DFT results

[PBEsol+DMFT] Fe3B2 in P4/mbm, at 1.5 GPa: largest lasting moment of a d shell in the paramagnet = 1.071 μB, largest instantaneous moment of a d shell = 2.012 μB, mass enhancement of the quasiparticles = 2.680
[r2SCAN+SOC] Sr2TaPt4Si3 in P-4m2: calculated band gap = 0.00 eV
[r2SCAN] A15 V3Ir in Pm-3n, +1.2% biaxial strain in the (110) plane: volume = 13.7 Å³/atom; vs observed: unstrained V3Ir (Pm-3n): volume = 13.70 Å³/atom (diffraction)
[PET-OMat-S (machine-learned potential)] monoclinic Co₆Al₅Ga₃ intermetallic in Pm, no. 6, ordered, space group Pm, 58% unlike pairs: energy of formation = -0.41 eV/atom
[MS2] orthorhombic Sc₂LiAgTe₄ (scandium lithium silver telluride) in Ima2, no. 46: mean electron mass = 0.60 m_e
[r2SCAN] orthorhombic Cs₂RbMnO₄ (cesium rubidium manganese oxide) in Imm2, no. 44, parallel (FM) spin order: volume = 22.8 Å³/atom
[PBEsol] Cu2Cr3TaS8 in R-3m, spins 120° order: net moment = 0.00 μB/atom
[MACE-MPA-0+D3(BJ) (machine-learned potential)] monoclinic ZrTiS₄ (zirconium titanium sulfide) in P2/m, no. 10, (100) in-plane biaxial strain of +1.5%: volume = 21.1 Å³/atom
[PBEsol] trigonal CuNi₃Au₃In₃ intermetallic in P3m1, no. 156: density of states within about 0.2 eV of the Fermi level = 0.462 states/eV per atom
[r2SCAN+rVV10] Si6H12N3OP in R3m (remark: doubtful): hole mass (harmonic mean over directions) = 7.398 m_e
[PBEsol+DMFT] Fe2Co5 in R-3m, on the lattice of Ru2Co5: largest lasting moment of a d shell in the paramagnet = 1.957 μB, largest instantaneous moment of a d shell = 2.492 μB, mass enhancement of the quasiparticles = 3.286
[MS-B86bl] Mn2FePt9 in P-3m1: density of states within about 0.4 eV of the Fermi level = 0.715 states/eV per atom, spin polarisation near the Fermi level = 9.34 %, largest spin moment on one atom = 3.985 μB
[SG4] monoclinic Co₂Ni₂PtAl₅ intermetallic in P2/m, no. 10: calculated band gap = 0.00 eV
[MACE-MPA-0+D3(BJ) (machine-learned potential)] orthorhombic silver tricyanomethanide (AgC₄N₃) in Ima2, no. 46, (010) in-plane biaxial strain of +1.6%: energy relative to the unstrained cell = 2.443 meV/atom, mean in-plane stress, positive in tension = 1.596 GPa
[HSE06] rhombohedral LaCr₄Se₈ (lanthanum chromium selenide) in R3̄m, no. 166, ferromagnetic order: net moment = 0.86 μB/atom
[PET-OMat-S (machine-learned potential)] tetragonal ZrAgGe₂ (zirconium silver germanide) in P4/nmm, no. 129: bulk modulus = 97 GPa
[LDA] TaMo2W3Al2 in C2 (remark: doubtful: it includes the strain energy of another functional's geometry): energy of formation = -0.16 eV/atom
[PBEsol] tetragonal BeMg₄Se₅ (beryllium magnesium selenide) in I4̄, no. 82: energy of formation = -1.11 eV/atom
[r2SCAN+D3(BJ)] monoclinic C₁₈H₁₀Br₂N₂O₄ in P2₁/c, no. 14, under 1 GPa (remark: doubtful: the cell's symmetry or starting geometry may have kept it from a lower structure; without LO-TO splitting): top optical phonon = 3231 cm-1
[r2SCAN] rhombohedral Ni₂CuIO₆ in R3, no. 146 (remark: doubtful): elastic constant C44 = 25.55 GPa, Poisson's ratio (Hill average) = 0.396, longitudinal speed of sound in a polycrystal = 5.805 km/s, transverse speed of sound in a polycrystal = 2.410 km/s, elastic Debye temperature = 368.1 K
[r2SCAN] Cs2K4I5Br in Amm2: hole mass (harmonic mean over directions) = 1.276 m_e
[vdW-DF-cx] tetragonal W₃Si₂ (tungsten silicide) in P4/mbm, no. 127, (001) in-plane biaxial strain of +2%: calculated band gap = 0.00 eV
[HSE06] triclinic HgLi₂SiS₃Se in P1, no. 1: calculated band gap = 3.37 eV
[HSE06] MnAu8Cu2 in C2/m, -1.5% biaxial strain in the (100) plane: density of states within about 0.4 eV of the Fermi level = 0.232 states/eV per atom, spin polarisation near the Fermi level = -3.50 %, largest spin moment on one atom = 4.499 μB
[HSE06] orthorhombic Ag₂CdMgCs₂S₄ in C222, no. 21, cell parameters taken from Cs₂MgZnAg₂S₄: calculated smallest direct gap = 3.174 eV, median energy of the optical transitions = 7.114 eV
[HSE06] tetragonal MnWB (manganese tungsten boride) in P4/mbm, no. 127 (remark: doubtful): bulk modulus = 187 GPa
[vdW-DF3-opt2] monoclinic Pt₂AsN₃ in P2₁, no. 4: density of states within about 0.4 eV of the Fermi level = 0.081 states/eV per atom
[PBEsol] Cu6ZnO8 in Fm-3m, -1% uniaxial strain along [111]: volume = 12.2 Å³/atom
[PBEsol] trigonal FeNaO₆I in P312, no. 149, under 5 GPa: largest spin moment on one atom = 1.673 μB
[rev-vdW-DF2] GaSbSe in Cm, at 4 GPa: volume = 26.1 Å³/atom
[PBEsol] monoclinic Ni₃Ag₆InSb (nickel silver indium antimonide) in Cm, no. 8, -0.5% [010] uniaxial strain: volume = 15.7 Å³/atom
[PET-OMat-S (machine-learned potential)] orthorhombic Al₂In₃As₃Sb₂ in Imm2, no. 44: energy of formation = -0.21 eV/atom